CuZnGaSe₃ (Cm, no. 8); r²SCAN; E_f: -0.7 eV/atom
forsterite (magnesium orthosilicate) (Pnma, no. 62); r²SCAN; E_f: -3.1 eV/atom; vs measured: formation enthalpy = -2177 kJ/mol (forsterite, 298.15 K)
La₄Te₂Br₃ (P3̄m1, no. 164); r2SCAN+rVV10; E_f: -1.8 eV/atom
zirconium titanate (P2₁2₁2, no. 18); r²SCAN; E_f: -3.5 eV/atom; vs measured: ZrTiO4 (Pbcn): formation enthalpy = -2024.1 kJ/mol (298 K)
Ba₄SnSb₄ (P4₂/nmc, no. 137); r2SCAN+rVV10; E_f: -1.1 eV/atom
zinc sulphate (I4̄, no. 82); HSE06; E_f: -1.5 eV/atom; vs measured: ZnSO4 (orthorhombic, Pnma): formation enthalpy = -982.8 kJ/mol (298 K)
La₈YCu₇O₂₄ (Pm3̄m, no. 221); r2SCAN+U; E_f: -2.4 eV/atom
beta-indium monoselenide (P6₃/mmc, no. 194); LDA; E_f: -0.5 eV/atom; vs measured: InSe (R3m): formation enthalpy = -118 kJ/mol (at 298 K)
Ca₅Pb₃ (P6₃/mcm, no. 193); r²SCAN; E_f: -0.7 eV/atom
Mg₄Hg₃CdSi₈P₁₆ (I4̄, no. 82); r2SCANh; E_f: -0.4 eV/atom
Mg₈CdIr₇F₄₈ (R3̄, no. 148); r²SCAN; E_f: -2.5 eV/atom
CePt₃B (P4mm, no. 99); r²SCAN; E_f: -1.0 eV/atom
HfZr7O8Se8 (R3); r2SCANh; E_f: -2.7 eV/atom
Sc₈Al₄C₃N (R3̄m, no. 166), no spin; r²SCAN; E_f: -0.7 eV/atom
Pb₃Te₂Br₂ (R3̄m, no. 166); vdW-DF-cx; E_f: -0.6 eV/atom
CaRh₂O₄ (Pnma, no. 62); r²SCAN; E_f: -1.7 eV/atom
ZnAlSbTe (R3m, no. 160); r2SCAN+rVV10; E_f: -0.4 eV/atom
Ag2HgSiO4 (Fmm2); HSE06; E_f: -1.1 eV/atom
LuTa₃O₉ (Pnma, no. 62); r²SCAN; E_f: -3.3 eV/atom
ScRh3Ga2 (Cmmm); r²SCAN; E_f: -0.9 eV/atom
SrGaGe (P6₃/mmc, no. 194); r²SCAN; E_f: -0.6 eV/atom
ZnSiAsP (Cc, no. 9); r²SCAN; E_f: -0.3 eV/atom
CaNb2O4 (Pbcm); r2SCAN+rVV10; E_f: -3.0 eV/atom
NaUCl₆ (C2/m, no. 12); r2SCAN+rVV10; E_f: -2.0 eV/atom
MnPt₄Zn₃ (I4/mmm, no. 139); r²SCAN; E_f: -0.7 eV/atom
Pd8Ge3 (P-3); r²SCAN; E_f: -0.5 eV/atom
BaCd₁₅O₁₆ (Im3̄m, no. 229); HSE06; E_f: -1.1 eV/atom
Li₂NiIn₈ (P4/mmm, no. 123); r²SCAN; E_f: -0.2 eV/atom
Ca₂Bi₂Se₅ (P3̄m1, no. 164); r²SCAN; E_f: -1.3 eV/atom
Sc₄TiCo₅ (P4/mmm, no. 123); r²SCAN; E_f: -0.3 eV/atom
CuZn₃InS₅ (P1, no. 1); r2SCAN+rVV10; E_f: -0.8 eV/atom
HfNbCu (P4/nmm, no. 129); r²SCAN; E_f: -0.1 eV/atom